formula; symmetry; case; functional; remark; result; expt.
rutile tin dioxide; -; Ir on the Sn site, 1 in every 8 substituted; LDA+U; doubtful; calculated width of the largest electronic gap close to E_F 0.316 eV; undoped SnO2 (P42/mnm): band gap = 3.6 eV (300 K, optical)
Mg₃CdZn₂Te₆; Cm; neutral Cd-on-Mg antisite defect (site 3 of 3), 36-atom supercell; DD-RSH-CAM; -; "calculated width of the largest electronic gap close to E_F 2.587 eV; calculated electronic gap between occupied and empty levels 2.587 eV"; -
FrK₂As; Fm3̄m; Ba on the K site, 1 in every 16 substituted; PBEsol; -; "calculated width of the largest electronic gap close to E_F 0.533 eV; calculated electronic gap between occupied and empty levels 0.000 eV"; -
Mo₂SSe₂Te; R3m; neutral missing Te atom, 24-atom supercell; HISS; -; "calculated width of the largest electronic gap close to E_F 0.728 eV; calculated electronic gap between occupied and empty levels 0.728 eV"; -
germanium disulfide; Fdd2; Sn on the Ge site (site 1 of 2), 1 in every 12 substituted; PBEsol; -; "calculated width of the largest electronic gap close to E_F 2.334 eV; calculated electronic gap between occupied and empty levels 2.334 eV"; undoped GeS2 (amorphous): optical gap = 3.2 eV (298 K, approximate)
Sr₂NbN₃; C2/c; Si on the N site (site 3 of 4), 1 in every 12 substituted; optB88-vdW; doubtful; calculated width of the largest electronic gap close to E_F 0.878 eV; -
MgBi₄O₈; P1̄; -; PBEsol+D3(BJ); -; "calculated width of the largest electronic gap close to E_F 0.813 eV; calculated electronic gap between occupied and empty levels 0.813 eV"; -
Sr3SeTe2; C2/m; S substituting for Se, 1 in 5; LMBJ; -; "calculated width of the largest electronic gap close to E_F 2.496 eV; calculated electronic gap between occupied and empty levels 2.496 eV"; -
In₂AlP₂As; P3m1; -; HSE06; -; "calculated width of the largest electronic gap close to E_F 1.369 eV; calculated electronic gap between occupied and empty levels 1.369 eV"; -
UBi₂O₆; P3̄m1; Pb on the Bi site, 1 in every 8 substituted; HSE06; -; "calculated width of the largest electronic gap close to E_F 1.254 eV; calculated electronic gap between occupied and empty levels 0.977 eV; cell spin magnetic moment 1 μ_B; largest local spin magnetic moment μ_spin 0.298 μ_B"; -
cesium potassium antimonide; Fm3̄m; Na on the Cs site, 1 in every 8 substituted; DSH; -; "calculated width of the largest electronic gap close to E_F 1.318 eV; calculated electronic gap between occupied and empty levels 1.318 eV"; CsK2Sb (cubic, Fm-3m): band gap = 1.0 eV (p-type photocathode)
Mg₃Ga₂SnO₈; Cm; neutral Sn self-interstitial, 28-atom supercell; DD-r2SCANH; -; "calculated width of the largest electronic gap close to E_F 2.614 eV; calculated electronic gap between occupied and empty levels 2.614 eV"; -
LiCrBr₄; -; neutral Cr-on-Li antisite defect in a sheet, 36-atom supercell; HISS; doubtful; calculated width of the largest electronic gap close to E_F 1.183 eV; -
CuAu-type copper indium sulfide; -; Cd on the In site, 1 in every 8 substituted; HSE06; -; "calculated width of the largest electronic gap close to E_F 1.214 eV; calculated electronic gap between occupied and empty levels 0.000 eV"; undoped CuInS2 (chalcopyrite, I-42d): band gap = 1.55 eV (direct)
Zr₃GeO₈; I4̄2m; Hf on the Zr site (8-fold site), 1 in every 6 substituted; vdW-DF-C09; -; "calculated width of the largest electronic gap close to E_F 3.972 eV; calculated electronic gap between occupied and empty levels 3.972 eV"; -
potassium tetrafluorozincate; I4/mmm; neutral missing F atom (2-fold site), 35-atom supercell; r2SCANh; -; "calculated width of the largest electronic gap close to E_F 3.789 eV; calculated electronic gap between occupied and empty levels 1.500 eV; cell spin magnetic moment 1 μ_B; largest local spin magnetic moment μ_spin 0.115 μ_B"; -
PbCd3SSe3; Pmm2; Sb substituting for Pb, 1 in 4; LDA; doubtful; calculated width of the largest electronic gap close to E_F 0.419 eV; -
Zn₃Mo₂O₉; P2₁/m; vanadium on the Zn site (site 2 of 3), 1 in every 6 substituted; HSE06; -; "calculated width of the largest electronic gap close to E_F 2.217 eV; calculated electronic gap between occupied and empty levels 1.528 eV; cell spin magnetic moment 3 μ_B; largest local spin magnetic moment μ_spin 2.416 μ_B"; -
RaZnPF; P4/nmm; Ba on the Ra site, doped with 12.5% barium; HISS+SOC; -; "calculated width of the largest electronic gap close to E_F 1.322 eV; calculated electronic gap between occupied and empty levels 1.322 eV"; -
Mg2Cd2SeTe3; C2; neutral Mg-on-Cd antisite (next to 4 Te), 32-atom cell; HSE06; -; "calculated width of the largest electronic gap close to E_F 2.091 eV; calculated electronic gap between occupied and empty levels 2.091 eV"; -
Ba₃InSe₄Br; Fmmm; Cl on the Se site, 1 in every 16 substituted; HSE12s; -; "calculated width of the largest electronic gap close to E_F 1.822 eV; calculated electronic gap between occupied and empty levels 0.877 eV; cell spin magnetic moment 1 μ_B; largest local spin magnetic moment μ_spin 0.232 μ_B"; -
TaS₂H; R3m; Se on the S site (site 1 of 2), 1 in every 14 substituted; LDA; -; "calculated width of the largest electronic gap close to E_F 1.798 eV; calculated electronic gap between occupied and empty levels 1.798 eV"; -
Na3Ca3AlAs4; P63mc; -; r2SCAN50; -; "calculated width of the largest electronic gap close to E_F 3.603 eV; calculated electronic gap between occupied and empty levels 3.603 eV"; -
ε-InSe; P-6m2; -; vdW-DF2; -; "calculated width of the largest electronic gap close to E_F 0.265 eV; calculated electronic gap between occupied and empty levels 0.265 eV"; band gap = 1.31 eV (4 K, near-band-edge photoluminescence peak)
calcium stannate; R3̄; K on the Ca site, 1 in every 6 substituted; HISS; -; "calculated width of the largest electronic gap close to E_F 4.385 eV; calculated electronic gap between occupied and empty levels 0.641 eV; cell spin magnetic moment 1 μ_B; largest local spin magnetic moment μ_spin 0.332 μ_B"; undoped CaSnO3 (R-3): band gap = 4.4 eV (powder, optical absorption)
K2NiF4-type Ca2SiO4; I4/mmm; -; r2SCAN0; -; "calculated width of the largest electronic gap close to E_F 7.261 eV; calculated electronic gap between occupied and empty levels 7.261 eV"; -
ordered SnS₁.₆Se₀.₄; P3̄m1; -; LDA; -; "calculated width of the largest electronic gap close to E_F 0.691 eV; calculated electronic gap between occupied and empty levels 0.691 eV"; SnS1.6Se0.4 (alloy, P-3m1): band gap = 1.9 eV (300 K, piezoreflectance)
chalcopyrite zinc silicon arsenide; -; -; DSH; -; "calculated width of the largest electronic gap close to E_F 1.809 eV; calculated electronic gap between occupied and empty levels 1.809 eV"; band gap = 1.75 eV
BaCdOSe; P6₃mc; neutral Cd self-interstitial, 32-atom supercell; RS-DDH; doubtful; calculated width of the largest electronic gap close to E_F 1.469 eV; -
sodium peroxide; P6₃/mmc; N on the O site, 1 in every 16 substituted; PBEsol; -; "calculated width of the largest electronic gap close to E_F 0.602 eV; calculated electronic gap between occupied and empty levels 0.000 eV"; -
hexagonal WSi2; P6222; -; HSE06; -; "calculated width of the largest electronic gap close to E_F 0.459 eV; calculated electronic gap between occupied and empty levels 0.459 eV"; WSi2 (hexagonal, P6222): band gap = 0.4 eV (film, from temperature dependence of resistivity, resistivity versus temperature)
NbTeBr₃; P2/c; -; HSE06+SOC; -; "calculated width of the largest electronic gap close to E_F 1.573 eV; calculated electronic gap between occupied and empty levels 1.573 eV"; -